formula  symmetry  case  measured  functional  remark  result
HfZr4Cu  #123  in the HfZr4Ag lattice  -  LDA (VWN)  -  mean density of states in a window of roughly ±0.2 eV centred on E_F 1.229 states/eV per atom
ZrTe  P-6m2  -  -  PBEsol  -  mean density of states in a window of roughly ±0.2 eV centred on E_F 0.144 states/eV per atom
ZrRu2Si  Fm-3m  -3% uniaxial strain along [001]  -  vdW-DF-cx  -  energy relative to the unstrained structure 15.24 meV/atom; applied uniaxial stress (σ > 0 for tension) -11.24 GPa
Ru3ZnAl4  #47  -  -  HSE06  -  mean density of states in a window of roughly ±0.2 eV centred on E_F 0.250 states/eV per atom
ZrTiFeAl3  #160  -  -  PET-OMat-S (machine-learned potential)  -  G_H 69.94 GPa; E_Hill 175.5 GPa; stiffness matrix element C11 206.0 GPa; stiffness matrix element C12 72.63 GPa; stiffness matrix element C13 76.81 GPa; stiffness matrix element C33 210.6 GPa
AgMnCdAlO4  I-4  -  -  r²SCAN  -  atomic volume 13.6 Å³/atom
TaNiB  #63  -  -  r²SCAN  -  λ_e-ph 0.253; mean free path of electrons at room temperature 9.537 nm
ordered YAl0.75Ga0.25O3  #2  -  -  r²SCAN  -  atomic volume 10.4 Å³/atom
Nb4CN  Cmmm  -  -  MS1  -  computed energy gap 0.00 eV
Rb2MgGeTe4  #121  biaxial ε_∥ = +0.8%, (100) plane  -  LDA  -  energy relative to the unstrained structure 0.631 meV/atom; average in-plane stress (σ_xx + σ_yy)/2 (tensile > 0) 0.381 GPa
Heusler TiCo2Al  #225  (001) in-plane biaxial strain of +3.6%, no out-of-plane cell relaxation  unstrained TiCo2Al (Fm-3m): ordered moment 0.35 μB (for Co)  BLYP  -  mean density of states in a window of roughly ±0.2 eV centred on E_F 0.448 states/eV per atom; average Fermi velocity 2.994 10⁵ m/s; spin polarization near E_F 90.45 %; highest spin moment of any atom 0.652 Bohr magnetons; energy relative to the unstrained structure 34.61 meV/atom; average in-plane stress (σ_xx + σ_yy)/2 (tensile > 0) 11.20 GPa
Ba4Pd4Te3Se  Imm2  +3% biaxial strain in the (010) plane  -  r²SCAN  -  distance from Te to its farthest first-shell neighbor 2.802 Å; strain perpendicular to the (010) plane -2.268 %
ordered Al1.5Ga0.5S2Se  #8  -  -  HSE06  -  computed energy gap 3.58 eV
Cu2HfS3  #11  -  -  optPBE-vdW  doubtful: it includes the strain energy of another functional's geometry  heat of formation -0.97 eV/atom
PtGeS2Se  #12  -  -  r²SCAN+rVV10  -  computed energy gap 1.14 eV
Y6NbO12  R-3  -  -  optB86b-vdW  -  mean density of states in a window of roughly ±0.4 eV centred on E_F 0.610 states/eV per atom
Mg2Sc6C  #225  -  -  LDA  without LO-TO splitting  highest-frequency Γ mode without LO–TO splitting 470 1/cm
CsMgSbBr6  #149  at 6 GPa  -  PBEsol  -  frequency of the lowest Γ-point optical mode (negative values denote imaginary frequencies) -45.17 1/cm; mean electronic dielectric constant ε_∞ 4.474; polarization-averaged long-wavelength refractive index 2.115; birefringence (n_e − n_o) -0.064
CuHg2AlSe4  #82  -  -  B1WC  -  computed energy gap 0.72 eV
B2 PdCu  Pm-3m  -1.5% biaxial strain in the (111) plane  unstrained PdCu (Pm-3m): band gap 0 eV (metallic, no gap)  HISS  -  computed energy gap 0.00 eV
RbSi  #156  -  RbSi (P-43n): volume 34.66 Å³/atom (293 K, diffraction)  vdW-DF  -  atomic volume 37.8 Å³/atom
Pd7Li  #225  -  -  LDA  -  atomic volume 13.9 Å³/atom
CrGaV2O8  #12  -  -  WC  -  average electron effective mass 1.19 m₀
Na2SrGeCl6  R3  -  -  MACE-MPA-0 (machine-learned potential)  without LO-TO splitting  highest-frequency Γ mode without LO–TO splitting 219 1/cm